First-principles data

With HSE, we obtain for V₂ScRb₃O₈ (space group P3̄m1) a calculated electronic band gap of 4.72 eV.
Calculations on sodium hexabromorhenate (space group P3̄1m) with HSE yield a calculated electronic band gap of 2.82 eV.
With an optimally tuned hybrid with spin-orbit coupling, we obtain for Sb₈O₃₂NP₇ (space group Cm) a calculated electronic band gap of 4.27 eV.
With HSE, we obtain for In₂Ag₂Se₃S (space group C2) a calculated electronic band gap of 1.07 eV.
With an optimally tuned hybrid with spin-orbit coupling, we obtain for Li₇O₂BrCl₂ (space group I4/mmm) a calculated electronic band gap of 7.68 eV.
Calculations on SnZn₂GeSb₄ (space group I4̄) with HSE yield a calculated electronic band gap of 0.47 eV.
Calculations on double perovskite lanthanum zinc titanate with r²SCAN yield a calculated electronic band gap of 3.36 eV. Measurements on it find a band gap of 3.9 eV (powder, diffuse reflectance).
With an optimally tuned hybrid with spin-orbit coupling, we obtain for gallium vanadate (space group I4̄) a calculated electronic band gap of 6.21 eV.
Calculations on Fe₃₁Ca (space group Fm3̄m) with r²SCAN yield a calculated electronic band gap of 0.00 eV.
With G0W0 with spin-orbit coupling, we obtain for HgCdTeS (space group Pmc21) a calculated electronic band gap of 0.57 eV.
With r2SCAN+rVV10, we obtain for SnTe₅ (space group P2/m) a calculated electronic band gap of 0.00 eV.
With DD-RSH-CAM with spin-orbit coupling, we obtain for ordered Sr₀.₈Ca₀.₂O (space group I4/m) a calculated electronic band gap of 6.49 eV.
With GGA-PBEsol, we obtain for In₃Cd₃Y₂ (space group Pmmm) a calculated electronic band gap of 0.00 eV.
Calculations on SnSr₄O₆ (space group R3̄c) with r²SCAN yield a calculated electronic band gap of 3.74 eV.
With HSE, we obtain for ZnSr₂Ge₂O₇ (space group P4̄2₁m) a calculated electronic band gap of 5.04 eV. In experiments on it, the band gap is 4.31 eV (powder, 295 K, diffuse reflectance).
With DD-RSH-CAM with spin-orbit coupling, we obtain for Zn5In2S8 (space group C2) a calculated electronic band gap of 3.24 eV. In the lab, Zn5In2S8 (P3m1) shows a band gap of 2.88 eV (powder, diffuse reflectance).